Within r2SCAN, Y3Ge2Se (Immm) is found to have a mean Y Bader volume of 16.3 Å³, a mean Ge Bader volume of 34.6 Å³ and a mean Se Bader volume of 31.9 Å³.
Within r2SCAN, orthorhombic hafnium digermanide (Cmcm, #63) is found to have a ρ × λ (worst axis) of 45.4 ×10⁻¹⁶ Ω m².
triclinic RbCr₂F₁₂ (P1, #1) was studied in r²SCAN+U+rVV10, where its ρ × λ (worst axis) equals 302 ×10⁻¹⁶ Ω m² and its spin polarization of the current equals 100 %.
monoclinic MgSc₂Ta₃N₆ (C2/m, #12) was studied in r2SCAN, where its mean Mg Bader volume equals 4.5 Å³, its mean Sc Bader volume equals 8.5 Å³, its mean Ta Bader volume equals 10.9 Å³ and its mean N Bader volume equals 12.3 Å³.
monoclinic TbMoO₄Cl (C2/m, #12) was studied in r2SCAN, where its C46 equals 3.6 GPa.
Within r²SCAN+rVV10, RbZnBr3 (Cmc21) is found to have an electron effective mass m* of 0.35 m₀.
orthorhombic Zr₃SnS (Pnma, #62) was studied in r2SCAN, where its mean Zr Bader volume equals 17.4 Å³, its mean Sn Bader volume equals 30.7 Å³ and its mean S Bader volume equals 20.9 Å³.
Within r2SCAN, tetragonal Hf₈Pd₃In (P4/mmm, #123) is found to have a B0 of 132 GPa.
tetragonal Y₄SnGeSe₂ (I4̄m2, #119) was studied in r²SCAN+rVV10, where its V/N equals 25.8 Å3/atom.
monoclinic MgZnMn₄S₈ (C2/m, #12) was studied in HSE06, where its calculated minimum direct band gap equals 0.72 eV.
ScZrCSe (P63mc) was studied in r2SCAN, where its Zr quadrupolar coupling magnitude equals 3.85 MHz, its maximum zirconium nuclear quadrupole resonance (NQR) frequency equals 1.16 MHz, its electric field gradient (EFG) Vzz at carbon nuclei equals 0.42 ×10²¹ V/m², its electric field gradient asymmetry η at the carbon nucleus equals 0.00, its electric field gradient (EFG) Vzz at selenium nuclei equals 6.17 ×10²¹ V/m² and its electric field gradient asymmetry η at the selenium nucleus equals 0.00.
Within r2SCAN, cubic PdHg (P2₁3, #198) is found to have a V/N of 18.1 Å3/atom. In the lab, PdHg (P4/mmm) shows a volume of 16.91 Å³/atom (diffraction).
PtRuO4 (P21/c) was studied in HSE06, where its calculated energy band gap equals 1.66 eV.
monoclinic Na₃CeTi₂Se₆ (C2/m, #12) was studied in HSE06, where its calculated energy band gap equals 1.64 eV.
monoclinic K₂TlGdI₆ (C2, #5) was studied in r²SCAN+rVV10, where its electric field gradient (EFG) Vzz at thallium nuclei equals 3.57 ×10²¹ V/m², its electric field gradient asymmetry η at the thallium nucleus equals 0.53, its electric field gradient (EFG) Vzz at gadolinium nuclei equals 0.94 ×10²¹ V/m², its electric field gradient asymmetry η at the gadolinium nucleus equals 0.39, its Gd quadrupolar coupling magnitude equals 28.8 MHz and its maximum gadolinium nuclear quadrupole resonance (NQR) frequency equals 14.7 MHz.
Within r²SCAN+rVV10, monoclinic SrSbAs (Pm, #6) is found to have a 450 nm reflectance of 44 %, a 550 nm reflectance of 39 %, a 633 nm reflectance of 43 % and a 650 nm reflectance of 43 %.